Benchmark for C13H23N3O3 (P1)

### Volume
| source | value | notes |
|---|---|---|
| r2SCAN+rVV10 | 8.21 Å³/atom | calculated |
| experiment | 8.89 Å³/atom | 293 K, diffraction |